DFT results

r2SCAN meta-GGA predicts that Nb2O5 in C2/m (+1.6% uniaxial strain along [100], other dimensions held) (remark: without LO-TO splitting) has a highest phonon wavenumber at q = 0 (without LO–TO splitting) of 954 cm^-1. In the lab, unstrained Nb2O5 (N, C2/m) shows a highest zone-centre phonon of 995 cm⁻¹ (298 K).
PET-OMAD-S (machine-learned potential) predicts that zinc(II) oxide (ZnO) in R3m (remark: without LO-TO splitting) has a highest phonon wavenumber at q = 0 (without LO–TO splitting) of 530 cm^-1. Measurements on ZnO (P63mc) find a highest zone-centre phonon of 551.7 cm⁻¹ (single crystal, 10 K, inelastic neutron scattering).